Within PBE, GeNi₃RuSi₃ in Pm is found to have an electronic density of states near the Fermi level (within about 0.2 eV) of 0.230 states/eV per atom.
dipotassium trisulfide (K₂S₃) in Cmc2₁ was studied in HSE06, where its computed lowest direct band-gap energy E_dir equals 2.405 eV.
Within SCAN, ordered Nb₀.₅Ta₀.₅Si in P4/mmm (remark: doubtful: it includes the strain energy of another functional's geometry) is found to have a heat of formation of -0.07 eV per atom.
Within SevenNet-0 (machine-learned potential), NiZnTi2O6 in R3 (-2% uniaxial strain along [1-100]) is found to have a strain-induced change in total energy of 2.316 meV/atom and a longitudinal stress in uniaxial tension (+) or compression (−) of -3.544 GPa.
Within PBEsol, La₂O₇TiZr in Cmc2₁ ([100] axis strained uniaxially by -2%) is found to have a distance from Ti to its farthest first-shell neighbor of 2.470 Å and a mean ε_trans of 0.787 %.
Within HSE06, Ge₂N₄Sn in R3m is found to have a computed lowest direct band-gap energy E_dir of 2.278 eV.
As₂SeTe₂ in R3m was studied in MS2 (remark: doubtful: it includes the strain energy of another functional's geometry), where its energy relative to the C2/m phase equals -32.71 meV/atom.
Within PBEsol, GaHO₂ in Pnnm is found to have a volume per atom of 7.7 Å3/atom. In the lab, GaHO2 (Pnma) shows a volume of 8.19 Å³/atom (diffraction).
Within HSE06@PBE, HfZrO4 in P-4m2 is found to have a computed bandgap energy of 6.29 eV.
Within PBE, Ba2ZrTiO6 in Fm-3m (at 20 GPa) (remark: without LO-TO splitting) is found to have a maximum zone-center phonon frequency (no LO-TO splitting) of 865 cm-1.
AlLuO₈Ta₂ in P2 was studied in PBE, where its heat of formation equals -3.07 eV per atom.
Within r2SCAN, TaNbN2 in Pmma (-0.5% uniaxial strain along [010]) is found to have a distance from Ta to its farthest first-shell neighbor of 2.211 Å and a mean ε_trans of 0.125 %.
Within PBE, BaNbO₆ScSr in P4/nmm ([110] axis strained uniaxially by -3.6%) is found to have a lattice parameter along the a axis of 5.737 Å, a c-axis lattice parameter of 8.373 Å, a density ρ of 5.535 g/cm³, an average nearest-neighbour interatomic distance of 2.145 Å, a shortest bond length from Ba to its first coordination sphere of 2.798 Å and a distance from Ba to its farthest first-shell neighbor of 3.031 Å.
Within PBEsol, Al₂O₆SnSr in R32 (at the lattice parameters of BaAl₂SnO₆) (remark: doubtful) is found to have a harmonic average of the effective mass of holes over crystal directions of 2.159 m₀.
Within rVV10, ordered PdTe₀.₅Se₀.₅S in P2₁ (at p = 8 GPa) is found to have a volume per atom of 19.3 Å3/atom.
ordered Sn₀.₂₅Ge₀.₇₅S₀.₂₅Se₀.₇₅ in Pm (at p = 1 GPa) was studied in LDA, where its volume per atom equals 22.0 Å3/atom.